Computed values

ordered Ba1.5Sr0.5N2Cl (space group P1) by GGA-PBEsol -> bulk modulus B 44 GPa
Rb2MgSiTe4 (space group I-42m) by BLYP -> bulk modulus B 13 GPa
CaPt3B (space group P4mm) by HSE -> bulk modulus B 170 GPa
MoGeSi (space group Cmmm) by PET-OMat-S (machine-learned potential) -> bulk modulus B 177 GPa
HfWCu4 (space group F-43m) by HSE (remark: doubtful) -> bulk modulus B 153 GPa
ordered Cd0.5Hg0.5S0.5Te0.5 (space group R3m) by MACE-MPA-0 (machine-learned potential) -> bulk modulus B 39 GPa
LaAgMg5 (space group P4/mmm) by HSE -> bulk modulus B 38 GPa
TaPdGe2 (space group P4/nmm) by GGA-PBEsol -> bulk modulus B 169 GPa
Na2SiSO6 (space group R3) by GGA-PBEsol -> bulk modulus B 114 GPa
Cu6ZnAl (space group P-6m2) by GGA-PBEsol -> bulk modulus B 153 GPa
Ni3InC (space group Pm-3m) by SevenNet-l3i5 (machine-learned potential) -> bulk modulus B 190 GPa
MgAgInTe3 (space group Cm) by PET-OMat-S (machine-learned potential) -> bulk modulus B 33 GPa
GaB4P4Sb (space group I-4) by PET-OMAD-S (machine-learned potential) -> bulk modulus B 131 GPa
ordered Cd0.6Hg0.4Se0.2Te0.8 (space group R3m) by GGA-PBEsol -> bulk modulus B 43 GPa
V2Ni (space group Fmmm) by GGA-PBEsol -> bulk modulus B 215 GPa
Pt3Cu2Ge (space group Cmmm) by MACE-MPA-0 (machine-learned potential) -> bulk modulus B 184 GPa
Sc3AlN (space group P63/mmc) by GGA-PBEsol -> bulk modulus B 87 GPa
BaYAgTe3 (space group Cmcm) by PET-OMAD-S (machine-learned potential) -> bulk modulus B 36 GPa
Sr2Ir2GaSi (space group P4mm) by GGA-PBEsol -> bulk modulus B 51 GPa
magnesium tantalate (space group Imm2) by MACE-MPA-0 (machine-learned potential) -> bulk modulus B 166 GPa [measured: MgTa2O6 (P42/mnm): bulk modulus 205.8 GPa (powder, high-pressure synchrotron X-ray diffraction)]
SrAgZnGe2 (space group I-4m2) by GGA-PBEsol -> bulk modulus B 68 GPa
CaPbTi2O6 (space group Pmm2) by GGA-PBEsol (remark: doubtful: two programs disagree under PBEsol) -> bulk modulus B 72 GPa
ZnAgGaTe3 (space group Cm) by GGA-PBEsol -> bulk modulus B 49 GPa
AuMgCu2 (space group P4/mmm) by GGA-PBEsol -> bulk modulus B 123 GPa